First-principles data

| crystal | space group | functional | remark | ΔEf [eV per atom] | expt. |
|---|---|---|---|---|---|
| covellite cupric sulfide | P6₃/mmc | PBE0 | - | -0.25 | formation enthalpy -53 kJ/mol, or -0.275 eV/atom (hexagonal) |
| Na₂CdGe₂Se₆ | Cc | PBE+D3 | - | -0.58 | - |
| B19 MoPt | - | HSE06+D3 | - | -0.38 | - |
| tetragonal Mo5Si3 | I4/mcm | r2SCAN-L | - | -0.33 | formation enthalpy -74.1 kcal/mol (298 K) |
| ZnMoO4 | P-1 | hybrid DFT (HSE06) | - | -1.84 | formation enthalpy -1139.7 kJ/mol, or -1.9687 eV/atom |
| C15 LuFe₂ | Fd3̄m | RPBE | - | -0.14 | - |
| Au₂HfAl | Fm3̄m | r2SCANh | - | -0.54 | - |
| chromium heminitride | P3̄1m | optB88-vdW | - | -0.50 | formation enthalpy -30.5 kcal/mol, or -0.441 eV/atom (298 K) |
| KInS2 | C2/c | r2SCAN+D3 | - | -1.18 | - |
| Cu₆Sn₅ | C2/c | PBE0 | - | -0.01 | formation enthalpy -77.4 kJ/mol (η', 298 K) |
| sodium wolframate | Fd3̄m | DFT (r2SCAN) | - | -2.34 | formation enthalpy -1543.9 kJ/mol, or -2.2859 eV/atom |
| Nd₁₀OSe₁₄ | I4₁/acd | optB88-vdW | - | -2.09 | - |
| CoP2 | P21/c | r2SCAN0 | - | -0.35 | - |
| γ-silver tungsten oxide | Fd3̄m | vdW-DF3-opt2 | - | -1.33 | Ag2WO4 (phase not stated): formation enthalpy -221.2 kcal/mol (298 K) |
| monoclinic Sr₂CaWO₆ | - | hybrid DFT (HSE06) | - | -2.84 | - |
| Cd₄P₂I₃ | Pbca | DFT (r2SCAN) | - | -0.46 | - |
| thorium oxide telluride | P4/nmm | DFT (r2SCAN) | it relaxed far from the starting structure | -2.90 | - |
| rutile zinc(II) fluoride | P4₂/mnm | MS2 | - | -2.22 | formation enthalpy -764.4 kJ/mol (298 K, fluorine bomb calorimetry) |
| C15 SmRh₂ | - | vdW-DF3-opt2 | - | -0.71 | formation enthalpy -196.5 kJ/mol (direct synthesis calorimetry at 1273 K) |
| Ba3NiTa2O9 | P-3m1 | HSE06+D3 | - | -3.02 | - |
| BaSm2ZnO5 | Pnma | revPBE | - | -2.63 | - |
| rutile MgF2 | P42/mnm | optB86b-vdW | - | -3.69 | formation enthalpy -263.5 kcal/mol (single crystal, 298 K) |
| Ti2SnC MAX phase | P63/mmc | hybrid DFT (HSE06) | - | -0.81 | - |
| L12 scandium trialuminide | Pm3̄m | optB88-vdW | - | -0.49 | formation enthalpy -174 kJ/mol (L12 ordered cubic, 300 K) |